First-principles data

Calculations on the Ti-Co-Al compound Ti3Co5Al2 (P4/mmm) ((001) biaxial strain, ε = +1.2%) with PET-OMat-S (machine-learned potential) yield an energy relative to the unstrained cell of 2.808 meV/atom and a mean in-plane stress, positive in tension of 2.936 GPa.
With DFT-PBEsol, we obtain for Sc3AsS3 (P21/m) a shear modulus (Hill average) of 42.48 GPa, a Young's modulus (Hill average) of 108.5 GPa, a Poisson's ratio (Hill average) of 0.277, a longitudinal speed of sound in a polycrystal of 6.127 km/s, a transverse speed of sound in a polycrystal of 3.403 km/s and an elastic Debye temperature of 417.2 K.
With DFT-HSE06, we obtain for the Nb-W-Pt-Al compound NbW2Pt2Al4 (C222) a formation energy of -0.22 eV per atom.
Calculations on Al5Sb3Te3 (Pmm2) (+1.5% biaxial strain in the (001) plane) with DFT-r2SCAN yield a computed band gap of 1.11 eV.
With vdW-DF3-opt1, we obtain for Ba2Mo2NO5 (P4/mmm) a volume of 13.1 Å³ per atom.
With optB88-vdW, we obtain for Ge3SnSeTe3 (R3m) a hole mass (harmonic mean over directions) of 0.237 m_e.
With DFT-r2SCAN, we obtain for the Co-Ag-Ir compound Co2Ag2Ir3 (Cm) ((001) biaxial strain, ε = +0.8%) a density of states within about 0.2 eV of the Fermi level of 0.775 states/eV per atom, a spin polarisation near the Fermi level of -36.93 % and a largest spin moment on one atom of 2.151 μB.
In experiments on HgS (P3221) at ambient pressure, the volume is 23.55 Å³/atom (diffraction). With HSE06+D3, we obtain for cinnabar (HgS) (P3221) (at 2 GPa) a volume of 23.0 Å³ per atom.
With PET-OMAD-S (machine-learned potential), we obtain for Al2LaSi2 (P4/mmm) a bulk modulus of 85 GPa.
Calculations on the La-Pd-Al compound LaPd4Al3 (C2/m) ((0001) biaxial strain, ε = -1%) with DFT-r2SCAN yield a computed band gap of 0.00 eV.
Calculations on Hf2N2Se (P6_3/mmc) (biaxially strained by +1.6% in the (0001) plane, cell otherwise fixed) with mBJ yield a computed smallest direct gap of 2.600 eV.
Calculations on the Fe-Pt-Ni compound Fe6Pt5Ni (Immm) ((100) biaxial strain, ε = +2%) with SevenNet-0 (machine-learned potential) yield an energy relative to the unstrained cell of 5.067 meV/atom and a mean in-plane stress, positive in tension of 2.931 GPa.
Calculations on Zr6CrAs2 (P-62m) (at 20 GPa) with optB88-vdW yield a density of states within about 0.2 eV of the Fermi level of 0.685 states/eV per atom.
Calculations on SrPdGe3 (I4mm) with DFT-PBEsol yield a bulk modulus of 82 GPa.
With DFT-r2SCAN, we obtain for Ga2ScAl3N4P2 (Cm) a volume of 14.4 Å³ per atom.
With GAM, we obtain for the silver nickel silicide Ag3Ni4Si (P4/mmm) (pressurized to 9 GPa) a volume of 12.9 Å³ per atom.
With MACE-MPA-0 (machine-learned potential), we obtain for RbNaZnTe2 (C2/c) a volume of 36.2 Å³ per atom.
Calculations on the Cs-Au-Bi compound Cs2AuBi (Cmcm) with DFT (LDA) (remark: doubtful: the result may owe much to the strain of another method's geometry) yield a computed band gap of 0.63 eV.
With DFT-HSE06, we obtain for the magnesium tin selenide MgSn5Se6 (C2/m) a density of 5.718 g/cm³, a mean distance to the nearest neighbour of 2.848 Å, a lattice constant a of 7.311 Å, a lattice constant b of 12.57 Å, a lattice constant c of 7.312 Å and a β of the conventional cell of 109.3 °.
With DFT-HSE06, we obtain for the Ti-Co-Ir-Al compound Ti3Co3IrAl (C222_1) a density of states within about 0.4 eV of the Fermi level of 0.267 states/eV per atom, a spin polarisation near the Fermi level of 90.32 % and a largest spin moment on one atom of 1.701 μB.
With DFT-HSE06, we obtain for the silver copper manganese selenide AgCu2MnSe4 (Fmm2) a computed band gap of 0.00 eV.
With DFT-PBEsol, we obtain for the zinc iron sulfide Zn3FeS4 (I-42m) a density of states within about 0.2 eV of the Fermi level of 0.517 states/eV per atom, a spin polarisation near the Fermi level of -99.99 %, a shear modulus (Hill average) of 30.85 GPa, a Young's modulus (Hill average) of 81.83 GPa, an elastic constant C11 of 103.2 GPa and an elastic constant C12 of 66.67 GPa.
Calculations on MoSnS2Se2 (C2/m) with vdW-DF3-opt2 yield a formation energy of -0.45 eV per atom.
With PET-OMAD-S (machine-learned potential), we obtain for BiSbTe2Se2 (Cm) (pressurized to 0.5 GPa) (remark: doubtful: it relaxed to a cell whose proportions differ from the given one's by over 8%) a volume of 28.4 Å³ per atom.
In the lab, C6H10N22O4 (P-1) at ambient pressure shows a volume of 10.11 Å³/atom (173 K, diffraction). With rVV10, we obtain for C6H10N22O4 (P-1) (pressurized to 3 GPa) a volume of 8.7 Å³ per atom.
Calculations on the lithium nitride Li3N (Pm-3m) with DFT-PBEsol yield a shear modulus (Hill average) of 24.81 GPa, a Young's modulus (Hill average) of 62.13 GPa, an elastic constant C11 of 113.4 GPa, an elastic constant C12 of 5.97 GPa and an elastic constant C44 of 13.92 GPa.
Calculations on the barium vanadium tin oxide BaV2SnO6 (P4/mmm) with WC yield a density of states within about 0.2 eV of the Fermi level of 0.348 states/eV per atom, a spin polarisation near the Fermi level of 16.30 % and a largest spin moment on one atom of 0.375 μB.
Calculations on the Hf-Nb-In compound HfNb3In2 (P1) ((001) biaxial strain, ε = -2%) with DFT-HSE06 yield a density of states within about 0.4 eV of the Fermi level of 0.522 states/eV per atom, an energy relative to the unstrained cell of 11.42 meV/atom and a mean in-plane stress, positive in tension of -4.731 GPa.
With SevenNet-l3i5 (machine-learned potential), we obtain for the V-Ni-Co-Ga compound VNiCoGa (F-43m) a formation energy of -0.28 eV per atom.
With DFT-HSE06, we obtain for the molybdenum thallium fluoride MoTlF6 (R-3) a largest spin moment on one atom of 0.855 μB.
With DFT (LDA), we obtain for TaVSSe3 (P3m1) (remark: doubtful: it includes the strain energy of another functional's geometry) a formation energy of -0.85 eV per atom.
With PET-MAD-S 1.6 (machine-learned potential), we obtain for PtSeS (Pm) (Pm order with 46% unlike pairs) (remark: doubtful: it includes the strain energy of another functional's geometry) an energy relative to the P2/m order with 67% unlike pairs of 3.745 meV/atom.